Simulation summary

* Hf<sub>3</sub>ZrSi<sub>4</sub> (space group No. 25), P = 9 GPa: vdW-DF2 density of states within about 0.2 eV of the Fermi energy 0.397 states/eV per atom
* YNi2Si2 (space group I4/mmm), +1% uniaxial strain along [001]: r2SCAN density of states within about 0.2 eV of the Fermi energy 0.601 states/eV per atom
* MoWN<sub>2</sub> (space group No. 164), (0001)-plane biaxial strain: -1%: PBE density of states within about 0.2 eV of the Fermi energy 0.449 states/eV per atom, mean magnitude of the group velocity on the Fermi surface 7.279 10⁵ m/s, strain energy per atom 4.700 meV/atom, average in-plane normal stress (+ tensile, − compressive) -6.956 GPa
* Ti<sub>2</sub>NaCSb (space group No. 123): WC density of states within about 0.2 eV of the Fermi energy 0.816 states/eV per atom
* MoPtSi (space group I4mm): PBEsol density of states within about 0.2 eV of the Fermi energy 0.879 states/eV per atom, mean magnitude of the group velocity on the Fermi surface 3.865 10⁵ m/s
* Cd4NiSe5 (space group R3m), at 2 GPa: LDA density of states within about 0.2 eV of the Fermi energy 0.299 states/eV per atom, spin polarisation near the Fermi level -7.47 %, maximum site-projected spin moment 0.551 μB
* Sn<sub>2</sub>CuAg (space group No. 99): LDA density of states within about 0.2 eV of the Fermi energy 0.448 states/eV per atom
* ZnMg (space group No. 187), (0001)-plane biaxial strain: +1.5%: LDA density of states within about 0.2 eV of the Fermi energy 0.304 states/eV per atom, mean magnitude of the group velocity on the Fermi surface 11.26 10⁵ m/s, strain energy per atom 2.547 meV/atom, average in-plane normal stress (+ tensile, − compressive) 1.496 GPa
* B2 RuAl, lattice parameters set to TiRu values: r²SCAN+SOC density of states within about 0.2 eV of the Fermi energy 0.844 states/eV per atom, mean magnitude of the group velocity on the Fermi surface 5.159 10⁵ m/s, Hill-averaged shear modulus G<sub>H</sub> 89.17 GPa, E<sub>Hill</sub> 223.3 GPa, C<sub>11</sub> 249.7 GPa, C<sub>12</sub> 100.5 GPa; vs lab value: unstrained RuAl (Pm-3m): shear modulus 106 GPa (polycrystal, experimental column of Table 8); unstrained RuAl (B2, Pm-3m): Young's modulus 267 GPa
* NbTi<sub>2</sub>C<sub>2</sub>N (space group No. 107): LAK density of states within about 0.2 eV of the Fermi energy 0.325 states/eV per atom
* B11 TiAg (space group P4/nmm), -0.8% biaxial strain in the (110) plane: PBE density of states within about 0.2 eV of the Fermi energy 0.453 states/eV per atom, mean magnitude of the group velocity on the Fermi surface 3.906 10⁵ m/s, strain energy per atom 0.707 meV/atom, average in-plane normal stress (+ tensile, − compressive) -0.892 GPa
* L10 NiCu (space group P4/mmm), -0.5% uniaxial strain along [110]: PBEsol (remark: doubtful) density of states within about 0.2 eV of the Fermi energy 1.136 states/eV per atom
* B2 GaNi (space group No. 221), (110)-plane biaxial strain: -1%: PBE density of states within about 0.2 eV of the Fermi energy 0.420 states/eV per atom, mean magnitude of the group velocity on the Fermi surface 7.382 10⁵ m/s
* CsCl-type RuZr: PBE density of states within about 0.2 eV of the Fermi energy 0.304 states/eV per atom, mean magnitude of the group velocity on the Fermi surface 5.992 10⁵ m/s, Hill-averaged shear modulus G<sub>H</sub> 80.06 GPa, E<sub>Hill</sub> 209.7 GPa, C<sub>11</sub> 332.7 GPa, C<sub>12</sub> 108.6 GPa
* MoWNb (space group No. 156), P = 2 GPa: rSCAN density of states within about 0.2 eV of the Fermi energy 0.467 states/eV per atom, mean magnitude of the group velocity on the Fermi surface 8.099 10⁵ m/s
* SiSn (space group R3m), +1.8% shear strain between [1-100] and [11-20]: AM05 density of states within about 0.2 eV of the Fermi energy 0.098 states/eV per atom
* alpha-WSi<sub>2</sub>, -3.6% strain along the [001] axis, no transverse cell relaxation: LDA density of states within about 0.2 eV of the Fermi energy 0.081 states/eV per atom
* Si<sub>2</sub>CSn (space group No. 160), P = 8 GPa: LDA density of states within about 0.2 eV of the Fermi energy 0.248 states/eV per atom, mean magnitude of the group velocity on the Fermi surface 10.32 10⁵ m/s
* Pt<sub>2</sub>PdRuGe<sub>4</sub> (space group No. 6), lattice parameters set to RuPdNi<sub>2</sub>Ge<sub>4</sub> values: PBEsol density of states within about 0.2 eV of the Fermi energy 0.340 states/eV per atom
* MoZrGeSi<sub>3</sub> (space group No. 38): vdW-DF density of states within about 0.2 eV of the Fermi energy 0.432 states/eV per atom
* FeNiB2 (space group I-4m2): LDA density of states within about 0.2 eV of the Fermi energy 0.663 states/eV per atom, spin polarisation near the Fermi level -53.19 %, maximum site-projected spin moment 0.946 μB
* face-centered cubic Ta: PBEsol density of states within about 0.2 eV of the Fermi energy 1.203 states/eV per atom, mean magnitude of the group velocity on the Fermi surface 5.711 10⁵ m/s, ΔE (vs. P42/mnm phase) 253.2 meV/atom
* Mo<sub>2</sub>WNi (space group No. 35): PBEsol density of states within about 0.2 eV of the Fermi energy 0.779 states/eV per atom, mean magnitude of the group velocity on the Fermi surface 4.662 10⁵ m/s
* FeMnB<sub>2</sub> (space group No. 11), (001)-plane biaxial strain: +0.5%: PBE density of states within about 0.2 eV of the Fermi energy 0.459 states/eV per atom, spin polarisation near the Fermi level -56.04 %, maximum site-projected spin moment 1.823 μB
* Sc2YAlAs4 (space group Pmmm), at 5 GPa: RPBE density of states within about 0.2 eV of the Fermi energy 0.123 states/eV per atom
* MoZrN<sub>2</sub> (space group No. 166), (0001)-plane biaxial strain: -0.75%: PBEsol density of states within about 0.2 eV of the Fermi energy 0.519 states/eV per atom, strain energy per atom 1.746 meV/atom, average in-plane normal stress (+ tensile, − compressive) -3.063 GPa
* Cu<sub>3</sub>MoTi<sub>2</sub> (space group No. 156), P = 15 GPa: AM05 density of states within about 0.2 eV of the Fermi energy 0.883 states/eV per atom
* ZrTi<sub>2</sub>SrO<sub>6</sub> (space group No. 123), P = 4 GPa: PBE density of states within about 0.2 eV of the Fermi energy 0.505 states/eV per atom, spin polarisation near the Fermi level 6.66 %
* InPt<sub>6</sub>As (space group No. 123): TPSS density of states within about 0.2 eV of the Fermi energy 0.677 states/eV per atom
* SiGa (space group I-4m2): LDA+SOC density of states within about 0.2 eV of the Fermi energy 0.407 states/eV per atom, mean magnitude of the group velocity on the Fermi surface 11.91 10⁵ m/s
* SnMg<sub>5</sub>CaGeO<sub>2</sub> (space group No. 38): LDA density of states within about 0.2 eV of the Fermi energy 0.114 states/eV per atom
* FeSc<sub>3</sub>C<sub>4</sub> (space group No. 71): WC density of states within about 0.2 eV of the Fermi energy 0.372 states/eV per atom, spin polarisation near the Fermi level -4.20 %, maximum site-projected spin moment 0.617 μB